Computed values

compound  symmetry  case  experiment  functional  remark  result
Sn3Co5Hf18Si  Pm  -  -  PBE  -  largest spin moment on one atom 0.000 μB
Nb2TaHfN4  P2/m  at 5 GPa  -  revTPSS  -  density of states within about 0.2 eV of the Fermi level 0.385 states/eV per atom
Sr5Ge3H  I4/mcm  on the lattice of Ca5Ge3H  -  PBE  doubtful  density of states within about 0.4 eV of the Fermi level 0.458 states/eV per atom
Sn4ZnMgO10  Amm2  -  -  PBE  -  lowest optical phonon at the zone centre (negative if imaginary) 73.25 cm⁻¹
Cd4Hg2Se3Te3  P3m1  -  -  Stillinger-Weber (force field)  -  lowest optical phonon at the zone centre (negative if imaginary) 24.60 cm⁻¹
Ta3CN2  Amm2  +1.6% uniaxial strain along [100]  -  PBE  doubtful: the average over energy may be far from the value at the Fermi level itself, and can even change the other way  density of states within about 0.2 eV of the Fermi level 0.226 states/eV per atom
HgLa3  P6_3/mmc  -  -  PBEsol  -  formation energy -0.25 eV/atom
TiZrBa2O6  Pmm2  -  -  PBEsol+U  -  volume 13.8 Å³/atom
ordered PbSe0.25Te0.75  R-3m  +2.4% biaxial strain in the (0001) plane, other dimensions held  -  GFN1-xTB (tight binding)  -  energy relative to the unstrained cell 20.42 meV/atom; mean in-plane stress, positive in tension 4.493 GPa
Ru2PtAg  P3m1  -3% biaxial strain in the (0001) plane  -  PBEsol  -  density of states within about 0.4 eV of the Fermi level 0.656 states/eV per atom; mean in-plane stress, positive in tension -19.14 GPa
GaScO3  R32  -  -  PBEsol+D3(BJ)  -  volume 10.5 Å³/atom
V2Ni  Fm-3m  -  -  WC  -  calculated band gap 0.00 eV
SnGe3Si2N8  Pm  -1.6% biaxial strain in the (001) plane  -  LDA  -  calculated band gap 2.41 eV
SnGe7  Pmm2  -  -  GFN1-xTB (tight binding)  -  density of states within about 0.2 eV of the Fermi level 0.028 states/eV per atom
PbHfSr2O6  Fm-3m  -  -  PBEsol  -  density 7.594 g/cm³; mean distance to the nearest neighbour 2.224 Å; lattice constant a 8.314 Å; mean distance from the Pb site to its 6 nearest neighbours 2.122 Å
CuZnCr4O8  F-43m  -  -  PBE+U  -  net magnetic moment 0.79 μB/atom
ordered Ge0.75Si0.25O2  C2  -  -  PBE  -  lowest optical phonon at the zone centre (negative if imaginary) 67.08 cm⁻¹; mean electronic relative permittivity 2.709; long-wavelength refractive index (mean over directions) 1.646
CuPtCo  P3m1  +0.8% biaxial strain in the (0001) plane  -  PBEsol  -  lattice constant a 2.660 Å; lattice constant c 6.253 Å; density 13.76 g/cm³; mean distance to the nearest neighbour 2.529 Å; shortest distance from Pt to its first shell of neighbours 2.605 Å; longest distance from Pt to its first shell of neighbours 2.673 Å
Zn2MgO3  P3m1  P3m1 order with 33% unlike pairs  -  PBE  -  energy relative to the P63mc order -0.264 meV/atom
InSb  Pmmn  +1% biaxial strain in the (100) plane  -  PBE  -  longest distance from Sb to its first shell of neighbours 3.104 Å; strain normal to the (100) plane -0.975 %
VNbS4  P-6m2  -  -  LDA (VWN)  -  net magnetic moment 0.11 μB/atom
M'-YTaO4  P2/c  +0.5% biaxial strain in the (100) plane  unstrained YTaO4 (C2/c): band gap = 5.0 eV (transmittance)  PBE  -  calculated smallest direct gap 4.479 eV
ordered Hf0.5Zr0.5Si2  F222  -  -  LDA  doubtful: it includes the strain energy of another functional's geometry  formation energy -0.63 eV/atom
MgSiN2  R3m  on the lattice of MgGeN2  -  PBEsol  -  mean distance to the nearest neighbour 1.826 Å; mean distance from the Si site to its first shell of neighbours 1.661 Å
HfTi3O8  C222  at 4 GPa  -  GFN1-xTB (tight binding)  doubtful  mean electron effective mass 1.10 m_e
ordered GeS0.25Se1.75  C2  +1% biaxial strain in the (010) plane  -  PBE+D3(BJ)  doubtful: it relaxed to a cell whose proportions differ from the given one's by over 8%  energy relative to the unstrained cell 0.949 meV/atom; mean in-plane stress, positive in tension 0.574 GPa
ordered Zr0.25Hf0.75O2  Cmmm  +5.4% shear strain between [001] and [100]  -  PBEsol  -  hole mass (harmonic mean over directions) 2.027 m_e
ordered InCl0.5I0.5  Amm2  -  -  rev-vdW-DF2  -  calculated band gap 1.02 eV
W2Mo2BP  P21  +1% uniaxial strain along [100]  -  PET-MAD-S 1.6 (machine-learned potential)  -  energy relative to the unstrained cell 1.619 meV/atom; uniaxial stress, positive in tension 3.615 GPa
ordered W0.5Mo0.5S3  Amm2  -  -  PBE  doubtful  density of states within about 0.2 eV of the Fermi level 0.363 states/eV per atom
AlGa2YN4  Pm  -  -  PET-OMAD-S (machine-learned potential)  without LO-TO splitting  highest zone-center phonon frequency 754 cm-1
Mg3NH3  Pm-3m  -  -  PBEsol  -  formation energy -0.50 eV/atom